DFT results

With PET-MAD-S 1.6 (machine-learned potential), we obtain for trigonal HfMoSi [P3m1, no. 156] a polycrystalline shear modulus in the Voigt-Reuss-Hill approximation of 54.93 GPa, a VRH Young's modulus of 146.3 GPa, a C11 of 202.8 GPa, a C12 of 80.61 GPa, a C13 of 130.4 GPa and a C33 of 247.8 GPa.
Calculations on trigonal AlB₂N₂P [P3m1, no. 156] (+1.5% (0001) biaxial strain) with PBEsol (remark: doubtful: the gap is so narrow that the bands may be crossed or inverted) yield a computed minimum vertical band gap of 1.293 eV.
Calculations on RbIn [Fd-3m] with optB88-vdW yield a cell volume per atom of 36.3 Å³ per atom.
With r²SCAN+D4, we obtain for tetragonal ordered In₀.₅Al₀.₅Sb [P4̄m2, no. 115] (-2.25% (001) biaxial strain) a strain energy per atom of 7.986 meV atom⁻¹ and a mean in-plane stress (negative in compression) of -1.822 GPa.
With LDA, we obtain for L12 Ti3Al [Pm-3m] a density of states within about 0.4 eV of the Fermi energy of 1.117 states/eV per atom.
With PBE, we obtain for L10 PdZn [P4/mmm, no. 123] a cell volume per atom of 14.5 Å³ per atom. When it is measured, the volume is 14.06 Å³/atom (diffraction).
Calculations on rhombohedral ZnSiN₂ [R3m, no. 160] (-4.5% (0001) biaxial strain) with PBEsol yield a polycrystalline shear modulus in the Voigt-Reuss-Hill approximation of 98.50 GPa, a VRH Young's modulus of 259.7 GPa, a C11 of 413.0 GPa, a C12 of 165.6 GPa and a C13 of 130.1 GPa.
With PBE, we obtain for wurtzite ZnSe [P6₃mc, no. 186] a cell volume per atom of 23.5 Å³ per atom. In the lab, it shows a volume of 22.39 Å³/atom (diffraction).
Calculations on calcite-type ScBO₃ [R3̄c, no. 167] with PBE0 yield a computed energy gap of 7.13 eV.
With GW (G0W0 from PBE), we obtain for trigonal ordered AlP₀.₅As₀.₅ [P3m1, no. 156] (-2.4% (112̄0) biaxial strain) a computed energy gap of 1.86 eV.
With PBEsol, we obtain for tetragonal InAl₂PAs₂ [I4̄m2, no. 119] a bulk modulus K of 71 GPa.
Calculations on tetragonal TiRu₂Al [P4/mmm, no. 123] with r2SCAN yield a ρ(300 K) of 10.5 uOhm cm.